Within DFT (PBEsol), MgZn2S3 (magnesium zinc sulfide) [P3m1, No. 156] is found to have a mass per unit volume of 3.424 g/cm³, a mean nearest-neighbor separation of 2.338 angstrom, a lattice parameter a of 3.852 angstrom, a length of lattice vector c of 9.482 angstrom and a mean S-site bond distance (CN = 4) of 2.363 angstrom.

SbAlPAs [Pmm2, No. 25] was studied in DFT (PBE), where its mass per unit volume equals 3.933 g/cm³, its mean nearest-neighbor separation equals 2.497 angstrom, its lattice parameter a equals 4.000 angstrom, its b equals 4.357 angstrom, its length of lattice vector c equals 6.168 angstrom and its mean Sb-site bond distance (CN = 4) equals 2.760 angstrom.

Ta2SnS6 [C2/m] was studied in PBE+D3(BJ), where its mass per unit volume equals 6.260 g/cm³, its mean nearest-neighbor separation equals 2.503 angstrom, its lattice parameter a equals 11.42 angstrom, its b equals 3.212 angstrom, its length of lattice vector c equals 10.21 angstrom and its angle between the a and c axes of the conventional cell equals 107.6 °.

ordered HfSe1.5Te0.5 [P3m1, No. 156] was studied in r2SCAN+D3(BJ), where its mass per unit volume equals 7.531 g/cm³, its mean nearest-neighbor separation equals 2.716 angstrom, its lattice parameter a equals 3.705 angstrom, its length of lattice vector c equals 13.38 angstrom and its mean Hf-site bond distance (CN = 6) equals 2.736 angstrom.

Within DFT (PBE), GeSb2S4 [I-4m2, No. 119] is found to have a mass per unit volume of 4.475 g/cm³, a mean nearest-neighbor separation of 2.720 angstrom, a lattice parameter a of 5.501 angstrom, a length of lattice vector c of 10.90 angstrom and an average distance from the S site to its first coordination shell of 2.742 angstrom.

Within DFT (PBE), TiV3O8 (titanium vanadium oxide) [Cmmm, No. 65] is found to have a mass per unit volume of 4.489 g/cm³, a mean nearest-neighbor separation of 1.921 angstrom, a lattice parameter a of 6.487 angstrom, a b of 6.520 angstrom, a length of lattice vector c of 5.750 angstrom and a mean Ti-site bond distance (CN = 6) of 1.975 angstrom.

Within DFT (PBEsol), intermetallic PtAu [R-3m, No. 166] is found to have a mass per unit volume of 20.50 g/cm³, a mean nearest-neighbor separation of 2.808 angstrom, a lattice parameter a of 2.808 angstrom, a length of lattice vector c of 13.96 angstrom and a closest interatomic contact involving gold of 2.808 angstrom.

Within DFT (r2SCAN), InNbTe4 [Imma] is found to have a mass per unit volume of 6.161 g/cm³, a mean nearest-neighbor separation of 2.836 angstrom, a lattice parameter a of 7.490 angstrom, a b of 8.560 angstrom, a length of lattice vector c of 12.07 angstrom and a mean In-site bond distance (CN = 6) of 2.988 angstrom.

ScSbO3 [R-3, No. 148] was studied in DFT (r2SCAN), where its mass per unit volume equals 5.209 g/cm³, its mean nearest-neighbor separation equals 2.058 angstrom, its lattice parameter a equals 5.753 angstrom, its length of lattice vector c equals 14.33 angstrom and its mean Sc-site bond distance (CN = 6) equals 2.156 angstrom.

intermetallic AuHg3 [Pm-3m, No. 221] was studied in DFT (PBEsol), where its mass per unit volume equals 16.06 g/cm³, its mean nearest-neighbor separation equals 3.080 angstrom, its lattice parameter a equals 4.355 angstrom and its mean Hg-site bond distance (CN = 12) equals 3.080 angstrom.

intermetallic HfCuAl [F-43m, No. 216] was studied in DFT (PBEsol), where its mass per unit volume equals 8.588 g/cm³, its mean nearest-neighbor separation equals 2.566 angstrom, its lattice parameter a equals 5.926 angstrom and its mean Cu-site bond distance (CN = 8) equals 2.566 angstrom.

Within DFT (PBE), ZrSiN2 [Pmmn, No. 59] is found to have a mass per unit volume of 6.064 g/cm³, a mean nearest-neighbor separation of 1.977 angstrom, a lattice parameter a of 2.793 angstrom, a b of 4.482 angstrom, a length of lattice vector c of 6.446 angstrom and a mean Si-site bond distance (CN = 6) of 2.000 angstrom.

ordered CdS0.5Se0.5 [R-3m, No. 166] was studied in DFT (PBEsol), where its mass per unit volume equals 6.613 g/cm³, its mean nearest-neighbor separation equals 2.745 angstrom, its lattice parameter a equals 3.903 angstrom, its length of lattice vector c equals 19.17 angstrom and its mean Cd-site bond distance (CN = 6) equals 2.763 angstrom.

Cu3CS [Amm2, No. 38] was studied in DFT (PBE), where its mass per unit volume equals 6.270 g/cm³, its mean nearest-neighbor separation equals 2.073 angstrom, its lattice parameter a equals 3.895 angstrom, its b equals 6.185 angstrom, its length of lattice vector c equals 5.161 angstrom and its mean S-site bond distance (CN = 5) equals 2.460 angstrom.

Within DFT (PBEsol), TiN (titanium nitride) (+0.8% uniaxial strain along [001]) is found to have a mass per unit volume of 5.492 g/cm³, a mean nearest-neighbor separation of 2.101 angstrom, a shortest Ti nearest-neighbour distance of 2.101 angstrom, a longest Ti bond length in the first coordination shell of 2.120 angstrom and a mean transverse strain ε_trans of -0.118 %. In experiments on unstrained TiN (cubic, Fm-3m), the density is 5.44 g/cm³ (theoretical density).

ZrVS2Se2 [P-3m1, No. 164] was studied in PBE+D3(BJ), where its mass per unit volume equals 5.040 g/cm³, its mean nearest-neighbor separation equals 2.529 angstrom, its lattice parameter a equals 3.491 angstrom, its length of lattice vector c equals 11.37 angstrom and its mean V-site bond distance (CN = 6) equals 2.410 angstrom.

ZrTaF6 (zirconium tantalum fluoride) [Fm-3m, No. 225] was studied in DFT (PBE), where its mass per unit volume equals 4.394 g/cm³, its mean nearest-neighbor separation equals 2.069 angstrom, its lattice parameter a equals 8.358 angstrom and its mean Ta-site bond distance (CN = 6) equals 2.062 angstrom.

TaNbC2 [P-6m2] was studied in DFT (PBEsol), where its mass per unit volume equals 9.592 g/cm³, its mean nearest-neighbor separation equals 2.131 angstrom, its lattice parameter a equals 3.690 angstrom, its length of lattice vector c equals 4.373 angstrom and its mean C-site bond distance (CN = 4) equals 2.144 angstrom.

Within DFT (PBEsol), intermetallic Hf2Ag [Cmmm, No. 65] is found to have a mass per unit volume of 13.20 g/cm³, a mean nearest-neighbor separation of 2.963 angstrom, a lattice parameter a of 4.236 angstrom, a b of 12.87 angstrom and a length of lattice vector c of 4.290 angstrom.

CaF2-type PtGa2 was studied in DFT (PBE), where its mass per unit volume equals 10.23 g/cm³, its mean nearest-neighbor separation equals 2.603 angstrom, its lattice parameter a equals 6.011 angstrom and its mean Ga-site bond distance (CN = 4) equals 2.603 angstrom. Experiment gives it a = 5.923 Å (cubic).

VZrSe4 (vanadium zirconium selenide) [P-6m2, No. 187] was studied in rev-vdW-DF2, where its mass per unit volume equals 5.606 g/cm³, its mean nearest-neighbor separation equals 2.613 angstrom, its lattice parameter a equals 3.519 angstrom, its length of lattice vector c equals 12.65 angstrom and its mean Zr-site bond distance (CN = 6) equals 2.674 angstrom.

Within rVV10, SnWS4 (tin tungsten sulfide) [P-6m2, No. 187] is found to have a mass per unit volume of 5.742 g/cm³, a mean nearest-neighbor separation of 2.538 angstrom, a lattice parameter a of 3.427 angstrom, a length of lattice vector c of 12.25 angstrom and a mean W-site bond distance (CN = 6) of 2.493 angstrom.

ZrS2 (zirconium sulfide) [P-3m1, No. 164] was studied in PBE+D3(BJ), where its mass per unit volume equals 3.942 g/cm³, its mean nearest-neighbor separation equals 2.557 angstrom, its lattice parameter a equals 3.635 angstrom, its length of lattice vector c equals 5.720 angstrom and its mean Zr-site bond distance (CN = 6) equals 2.557 angstrom. As measured, it has a density of 3.87 g/cm³ (hexagonal) and a = 3.68, c = 5.85 Å (CdI2 type).

Within DFT (PBEsol), TaNb5P6 [Pmm2] is found to have a mass per unit volume of 7.390 g/cm³, a mean nearest-neighbor separation of 2.522 angstrom, a lattice parameter a of 3.292 angstrom, a b of 9.950 angstrom, a length of lattice vector c of 5.702 angstrom and a mean P-site bond distance (CN = 6) of 2.522 angstrom.

Within DFT (PBEsol), PbMoS4 (lead molybdenum sulfide) [Cmmm, No. 65] is found to have a mass per unit volume of 5.134 g/cm³, a mean nearest-neighbor separation of 2.418 angstrom, a lattice parameter a of 8.625 angstrom, a b of 8.671 angstrom, a length of lattice vector c of 3.731 angstrom and a mean Mo-site bond distance (CN = 6) of 2.381 angstrom.

intermetallic Ru2Ni [P-62m, No. 189] was studied in DFT (PBEsol), where its mass per unit volume equals 11.60 g/cm³, its mean nearest-neighbor separation equals 2.565 angstrom, its lattice parameter a equals 4.563 angstrom, its length of lattice vector c equals 4.141 angstrom and its mean Ni-site bond distance (CN = 12) equals 2.597 angstrom.

Within DFT (PBEsol), rutile TeO2 is found to have a mass per unit volume of 6.141 g/cm³, a mean nearest-neighbor separation of 2.156 angstrom, a lattice parameter a of 5.047 angstrom, a length of lattice vector c of 3.389 angstrom and a closest interatomic contact involving tellurium of 2.156 angstrom. When TeO2 (P42/mnm) is measured, a = 4.799, c = 3.778 Å (diffraction). When TeO2 (P41212) is measured, the density is 5.9 g/cm³.

ordered CuGaS1.5Se0.5 [C2, No. 5] (C2 order with 42% unlike pairs) was studied in DFT (PBEsol), where its mass per unit volume equals 4.813 g/cm³, its mean nearest-neighbor separation equals 2.285 angstrom, its lattice parameter a equals 7.577 angstrom, its b equals 10.63 angstrom, its length of lattice vector c equals 7.571 angstrom and its angle between the a and c axes of the conventional cell equals 90.20 °.

Within PBE+D3(BJ), CuSnO2 (copper tin oxide) [P4mm, No. 99] is found to have a mass per unit volume of 5.815 g/cm³, a mean nearest-neighbor separation of 2.032 angstrom, a lattice parameter a of 3.847 angstrom, a length of lattice vector c of 4.134 angstrom and a mean Cu-site bond distance (CN = 4) of 1.955 angstrom.

Within DFT (PBE), Zn4Se3O [P-43m, No. 215] is found to have a mass per unit volume of 5.251 g/cm³, a mean nearest-neighbor separation of 2.233 angstrom, a lattice parameter a of 5.459 angstrom and a mean Se-site bond distance (CN = 4) of 2.467 angstrom.

Hf2VRu3Si3 (hafnium vanadium ruthenium silicide) [Amm2, No. 38] was studied in DFT (PBEsol), where its mass per unit volume equals 10.04 g/cm³, its mean nearest-neighbor separation equals 2.497 angstrom, its lattice parameter a equals 3.606 angstrom, its b equals 11.06 angstrom, its length of lattice vector c equals 6.598 angstrom and its mean Hf-site bond distance (CN = 11) equals 2.820 angstrom.

MoB2 (molybdenum boride) [P6_3/mmc, No. 194] was studied in DFT (PBEsol), where its mass per unit volume equals 6.930 g/cm³, its mean nearest-neighbor separation equals 1.944 angstrom, its lattice parameter a equals 2.907 angstrom, its length of lattice vector c equals 7.699 angstrom and its mean Mo-site bond distance (CN = 8) equals 2.303 angstrom. Experimentally, MoB2 (AlB2 type, P6/mmm) has a density of 7.78 g/cm³ (X-ray density).